Calculated properties

crystal  symmetry  system  theory  remark  result  expt.
ordered W0.25Mo0.75S2  Pmm2  V_Mo[0] defect (site 2 of 3), 24-atom supercell  LDA  doubtful: the moment doesn't fit the electron count, so bands are partly filled on this k-mesh  total magnetic moment per cell 1.685 Bohr magnetons; maximum spin magnetic moment on a single atom 0.238 Bohr magnetons  -
TiAlO3  R3c  -  LDA  -  electronic DOS in a window of about ±0.4 eV centered on the Fermi energy 0.534 states/eV per atom; spin polarisation near the Fermi level 76.62 %; maximum spin magnetic moment on a single atom 0.670 Bohr magnetons  -
BiInI2Br4  P1  sheet, 2 layers  r²SCAN  -  ionization energy 6.97 eV  -
RhPtAl2  P4/mmm  Rh_Pt[0] defect, 32-atom supercell at -2.25% (001) epitaxial strain  PBEsol  -  average outward movement of the atoms coordinating the defect site -0.019 Å; maximum displacement of a host atom from its unrelaxed position 0.048 Å  -
PbSiGeSn  Pmm2  -  PBEsol  -  mean nearest-neighbour (NN) distance of lead for a coordination number of 4 2.686 Å  -
4H-BaMnO3  P63/mmc  -  PBE  not the ground state  formation energy from the elements -2.26 eV atom⁻¹  -
hexagonal gallium phosphide  -  -  PBEsol  doubtful: it includes the strain energy of another functional's geometry  formation energy from the elements -0.37 eV atom⁻¹  GaP (sphalerite, F-43m): formation enthalpy -24.9 kcal/mol (298 K, from cell with black phosphorus, emf)
wurtzite tin carbide  P63mc  -  PBEsol  -  volume 16.3 Å³/atom  -
ZnSnBr6  R3  -  PBE+D3  -  volume 29.9 Å³/atom  -
TiNbB2  Amm2  -  PBEsol  -  calculated electronic band gap 0.00 eV  -
MgTiNi2Bi2 (11-20) surface  R3m  8.6 Å thick  PBEsol  -  specific surface energy 1.20 J m-2  -
rock-salt calcium telluride  Fm-3m  Cu_i[0] defect, 32-atom supercell  HSEsol  -  calculated largest eigenvalue gap in the neighborhood of the Fermi level 1.760 eV; calculated energy separation between the highest filled and lowest empty states 0.000 eV; maximum spin magnetic moment on a single atom 0.036 Bohr magnetons  undoped CaTe (Fm-3m): optical gap 4.1 eV
TiWAl6  C2/m  Ti_Al[0] defect (next to 8 Al, 1 Ti and 3 W), 24-atom supercell  PBE  -  electronic DOS in a window of about ±0.4 eV centered on the Fermi energy 0.426 states/eV per atom  -
CdSnSb2  P3m1  -  optB88-vdW  -  electronic DOS in a window of about ±0.2 eV centered on the Fermi energy 0.279 states/eV per atom; Fermi velocity averaged over the Fermi surface 3.200 10⁵ m/s; Hill-averaged shear modulus GH 10.71 GPa; Young's modulus (Voigt–Reuss–Hill average) 29.06 GPa; c11 51.66 GPa; c12 34.10 GPa  -
HfTa2Si6  C222  V_Si[0] defect (10-fold site), relative to the pure elements, supercell of 36 atoms  r²SCAN  -  E_form 2.59 eV  -
ordered Hf0.5Zr0.5O2  I41/a  Zr_i[0] defect, relative to the pure elements, supercell of 24 atoms  r²SCAN  -  E_form 3.74 eV  -